Computed values

r2SCAN predicts that a titanium atom occupying an yttrium lattice site (Ti_Y) in orthorhombic Mg2YAg (Cmcm) (1-in-8 replacement) has a DOS within ~0.4 eV of E_F of 0.591 states/eV per atom, a spin polarization near the Fermi level of 4.26 % and a maximum local spin moment of 1.660 μB.
HSE06 gives Mn2CoAl (F-43m) (remark: doubtful: the moment doesn't fit the electron count, so bands are partly filled on this k-mesh) a calculated energy of the lowest unoccupied state relative to the highest occupied state of 0.000 eV and a maximum local spin moment of 3.738 μB.
PET-OMat-S (machine-learned potential) predicts that orthorhombic Si3C2 (Imm2) has a ΔH_f of -0.02 eV/atom.
r2SCAN-L predicts that a neutral platinum antisite on the hafnium site (Pt_Hf) in trigonal Hf3Pt2NiAl3 (P31m) (vs. pure elements, 27 atoms/cell) (remark: doubtful: it includes the strain energy of another functional's geometry) has a formation energy of 1.04 eV.
r2SCAN+rVV10 predicts that a ruthenium atom occupying a germanium lattice site (Ru_Ge) in hexagonal Bi2Ge3O9 (P6_3/m) (1-in-6 replacement) has a lattice parameter a of 6.949 Å, a unit-cell parameter c of 9.822 Å, a ⟨d_NN⟩ (dopant site, 4-fold coordination) of 1.888 Å and a volumetric strain based on volume per atom of -1.341 %.
PBEsol gives TaW3Mo3N7 (Cm) a DOS within ~0.4 eV of E_F of 0.475 states/eV per atom.
PBEsol predicts that a neutral potassium antisite on the strontium site (K_Sr) in orthorhombic KSrBrI2 (Cmcm) (30-site supercell) has a total spin magnetic moment of the cell of 1 μB and a maximum local spin moment of 0.168 μB.
r2SCAN gives a neutral Sb vacancy (site 2 of 4) in In5Al2Sb7 (Imm2) (28-atom cell) a calculated energy of the lowest unoccupied state relative to the highest occupied state of 0.000 eV.
HSE06 predicts that a cadmium atom occupying an indium lattice site (Cd_In) in rhombohedral Pd4In3Al (R3) (1-in-12 replacement) (remark: doubtful) has a ΔE_sub of 0.62 eV.
r2SCAN gives a gold atom occupying a palladium lattice site (Au_Pd) in trigonal Sc3Pd2Al3Si (P31m) (1-in-12 replacement) a DOS within ~0.4 eV of E_F of 0.454 states/eV per atom.
rVV10 predicts that a bromine atom occupying a tellurium lattice site (Br_Te) (site 3 of 6) in monoclinic BiInSb2Te6 (Cm) (1-in-18 replacement) has a DOS within ~0.4 eV of E_F of 0.322 states/eV per atom.
PBEsol predicts that monoclinic La2AsSb (C2/m) has a DOS within ~0.4 eV of E_F of 0.198 states/eV per atom.
LDA predicts that orthorhombic W4NbMoGe4Si8 (Amm2) (remark: doubtful: it includes the strain energy of another functional's geometry) has a formation energy referenced to the Fmm2 phases of W2MoGe2Si4 and W2NbGe2Si4 of 1.053 meV/atom.
r2SCAN predicts that monoclinic Sc2MnC2 (C2/m) has a ΔH_f of -0.49 eV/atom.
PBEsol gives the monoclinic Fe2AgS3(001) surface (P2_1/c) (slab thickness = 10.6 Å) (remark: doubtful) a net spin moment of 0.01 μ_B/atom.
HSE06 predicts that a silicon atom occupying an arsenic lattice site (Si_As) in a sheet of InAsS3 (1-in-4 replacement) has a ΔE_sub of -0.18 eV.
r2SCAN gives a neutral iron-site vacancy (V_Fe) in monoclinic RbFeSe2 (C2/c) (32-site supercell) an average displacement of first-nearest-neighbor atoms away from the defect site of -0.183 Å and a maximum change in position of a host atom of 0.776 Å.
When Fe3Ge (Pm-3m) is measured, the ordered moment is 2.2 μB (for Fe, by magnetisation measurements). LAK gives L12 Fe3Ge a DOS within ~0.4 eV of E_F of 0.406 states/eV per atom, a spin polarization near the Fermi level of -12.17 % and a maximum local spin moment of 2.803 μB.
HSE03 predicts that orthorhombic W2Mo2CrC5 (Amm2) has a DOS within ~0.4 eV of E_F of 0.168 states/eV per atom.
AM05 predicts that orthorhombic Zr3MoZn2 (Cmmm) has a DOS within ~0.4 eV of E_F of 0.775 states/eV per atom.
HSE06 gives the monoclinic Ba2Nb2O7(110) surface (C2/m) (slab thickness = 12.4 Å) an electron affinity (EA) of 1.55 eV.
HSE06+BSE predicts that tetragonal ytterbium niobate (I4_1/amd) has an exciton binding energy (lowest direct state) of 0.827 eV, an energy of the lowest optically active exciton of 5.077 eV and a refractive index n at 589 nm with electron-hole interaction of 2.056.
r2SCAN gives a palladium atom occupying a cobalt lattice site (Pd_Co) (site 1 of 2) in monoclinic Fe5Co3B8 (Cm) (1-in-6 replacement) (remark: doubtful) a ΔE_sub of 1.07 eV.
As measured, Cu2Al3 (P-3m1) has a = 4.106, c = 5.094 Å (powder). r2SCAN gives trigonal Cu2Al3 (P-3m1) a lattice parameter a of 4.100 Å and a unit-cell parameter c of 4.990 Å.
SCAN predicts that an antimony atom occupying a bismuth lattice site (Sb_Bi) (next to 6 Hf) in trigonal Hf3ZrBi2P2 (P3m1) (25% Sb doping) has a DOS within ~0.4 eV of E_F of 0.298 states/eV per atom.
r2SCAN gives Fe6BGe2 (P-62m) a DOS within ~0.4 eV of E_F of 0.448 states/eV per atom, a spin polarization near the Fermi level of -58.67 % and a maximum local spin moment of 2.490 μB.
PBEsol gives W substituting for Lu in zircon-type LuVO4 (I41/amd) (16.7% W) a total spin magnetic moment of the cell of 1 μB and a maximum local spin moment of 0.367 μB.
PET-OMAD-S+D3(BJ) (machine-learned potential) gives the monoclinic YAgS2(100) surface (C2) (slab thickness = 10.0 Å) a surface formation energy of 0.96 J m-2.
HSE06 predicts that Sr2AsBr (I41/amd) has an isotropic shear modulus μ (Hill approximation) of 19.76 GPa, an E_VRH of 48.31 GPa, a C11 of 82.48 GPa, a C12 of 16.29 GPa, a C13 of 13.38 GPa and a C33 of 33.60 GPa.
PBEsol predicts that orthorhombic Sr2Zn3O5 (Immm) has a S-wave velocity of the polycrystalline material of 3.060 km/s and a Θ_D (elastic) of 435.6 K.
r2SCAN+D3(BJ)-ATM predicts that a germanium atom occupying a tin lattice site (Ge_Sn) in tetragonal Au2AgIn2Sn (P-4m2) (1-in-4 replacement) has a ΔE_sub of 0.47 eV.
r2SCAN+rVV10 gives monoclinic Sn2Ge3 (C2/c) a DOS within ~0.4 eV of E_F of 0.077 states/eV per atom.